Calculated properties

Formula & Space group & Theory & G_Hill [GPa] & VRH Young's modulus [GPa] & Single-crystal elastic constant C11 [GPa] & Single-crystal elastic constant C12 [GPa] & Single-crystal elastic constant C44 [GPa] & VRH Poisson's ratio & lab value \\
\hline
YPS & #227 & MACE-MPA-0 (machine-learned potential) & 118.8 & 302.9 & 406.9 & 133.2 & 108.1 & 0.275 & Y2Si2O7 (C2/m): shear modulus = 65 GPa, Poisson's ratio = 0.32; Y2Si2O7 (beta (type C), C2/m): Young's modulus = 188 GPa (ceramic, 300 K, nanoindentation) \\